In experiments on GeSe (Pnma), the smallest direct gap is 1.15 eV (single crystal, room-temperature absorption). When rhombohedral GeSe is calculated with GW (G0W0 from PBE) (remark: doubtful: the step to a band edge, which was taken from another method's bands, may not hold here), the calculated minimum direct band gap is 0.236 eV.
We ran PBEsol on GaB3N2P2 (#156) and found that its me* is 0.34 mₑ.
We ran r²SCAN on MgZr2N3Cl (#123) and found that its average volume per atom is 13.8 Å^3/atom.
We ran PBE+U on GdEu2Rh7B2 (#194) and found that its average volume per atom is 16.4 Å^3/atom.
We ran vdW-DF-C09 on Zr2Pt3Se10 (#164) and found that its calculated energy gap is 0.00 eV.
We ran PBE on a two-dimensional crystal of BN and found that its VBM depth below vacuum is 5.82 eV.
When AlPb2NbO6 (#25) is calculated with MS2 (remark: doubtful), the me* is 0.74 mₑ.
Measurements on Ag (Fm-3m) find a volume of 17.05 Å³/atom (293 K, diffraction). We ran PW91 on Ag (#229) and found that its average volume per atom is 18.0 Å^3/atom.
When ordered Mo0.25W0.75 (#225) is calculated with PBE (remark: doubtful), the ⟨vF⟩ is 5.244 10⁵ m/s.
We ran PBE on HfGeNb2O8 (#25) and found that its density of electronic states g(E) within roughly 0.4 eV on either side of the Fermi level is 0.412 states/eV per atom.
When Pt5Ni3 (#35) is calculated with MEAM (force field), the Hill shear modulus is 68.18 GPa, the Young's modulus (Voigt–Reuss–Hill average) is 187.3 GPa, the Poisson's ratio νH in the Hill approximation is 0.373, the polycrystalline P-wave velocity is 4.386 km/s, the speed of sound (shear waves, polycrystal) is 1.971 km/s and the Debye temperature from elastic constants is 277.2 K.
When a two-dimensional crystal of S3Br is calculated with HSE06@PBE, the calculated minimum direct band gap is 0.813 eV.
When Na3BrI2 (#164) (biaxial ε∥ = +1%, (0001) plane) is calculated with PBE (remark: without LO-TO splitting), the maximum zone-center phonon frequency (no LO-TO splitting) is 174 cm-1.
When ordered Ge0.25Si0.75 (#115) is calculated with GFN1-xTB (tight binding), the average volume per atom is 22.6 Å^3/atom.
We ran SevenNet-l3i5 (machine-learned potential) on Hf4Ni3P8 (#115) (remark: without LO-TO splitting) and found that its maximum zone-center phonon frequency (no LO-TO splitting) is 362 cm-1.
When TaAu7 (#229) is calculated with revPBE, the density of electronic states g(E) within roughly 0.2 eV on either side of the Fermi level is 1.500 states/eV per atom.
We ran rigid-ion Morse (force field) on ordered Mg0.5Zn0.5O (#166) (biaxial ε∥ = +2.4%, (0001) plane) and found that its elastic strain energy is 11.59 meV/atom and its average in-plane normal stress (+ tensile, − compressive) is 8.000 GPa.
We ran LDA on a two-dimensional crystal of VSn2PtS8 (strained -1.6% along both in-plane axes) and found that its net magnetic moment μ is 0.08 μB/atom.
When ZrSi3O8 (Fmm2) (-3% uniaxial strain along [001]) is calculated with rigid-ion Morse (force field), the average volume per atom is 21.0 Å^3/atom.
When Sb2Te3 (#166) is calculated with LDA, the frequency of the lowest Γ-point optical mode (negative values denote imaginary frequencies) is 54.69 cm-1.
As measured, NiCl2 (R-3m) has a formation enthalpy of -305.3 kJ/mol (298 K). We ran vdW-DF-cx on NiCl2 (#225) and found that its ΔHf is -0.31 eV atom⁻¹.
We ran SevenNet-l3i5 (machine-learned potential) on NaLiSe2 (P3m1) and found that its average volume per atom is 23.0 Å^3/atom.
When Co2V4O13 (#12) is calculated with PBE+U, the maximum spin magnetic moment on a single atom is 2.670 μ_B.
When a two-dimensional crystal of HfSe2 (strained +0.5% along both in-plane axes) is calculated with r2SCAN+SOC, the VBM depth below vacuum is 6.61 eV.
We ran PBEsol on HfTi2IrSi4 (#6) (+2.4% (001) biaxial strain, out-of-plane dimension fixed) and found that its density of electronic states g(E) within roughly 0.2 eV on either side of the Fermi level is 0.520 states/eV per atom.
We ran RPBE on InGaBAs3 (#156) and found that its density of electronic states g(E) within roughly 0.2 eV on either side of the Fermi level is 0.050 states/eV per atom.
When TaSiCSn (#31) is calculated with r²SCAN, the density of electronic states g(E) within roughly 0.2 eV on either side of the Fermi level is 0.422 states/eV per atom.
We ran PET-MAD-S 1.6 (machine-learned potential) on TaVCN (R3m) and found that its average volume per atom is 10.0 Å^3/atom.
We ran WC on BaInBi (P63/mmc) and found that its frequency of the lowest Γ-point optical mode (negative values denote imaginary frequencies) is -52.75 cm-1.
We ran PBEsol on HfZr3TiN5 (#8) (+2.4% [001] uniaxial strain) and found that its length of lattice vector a is 10.51 Å, its b is 3.151 Å, its c-axis lattice parameter is 7.951 Å, its density is 8.326 g/cm^3, its average nearest-neighbor distance ⟨dNN⟩ is 2.211 Å and its minimum distance from N to its nearest neighbors is 2.167 Å.
When TiW2NbSi4 (Pmm2) is calculated with PET-OMat-S (machine-learned potential) (remark: without LO-TO splitting), the maximum zone-center phonon frequency (no LO-TO splitting) is 414 cm-1.
We ran PW91 on AsNbSe2Te2 (#187) (remark: doubtful: it includes the strain energy of another functional's geometry) and found that its ΔHf is -0.31 eV atom⁻¹.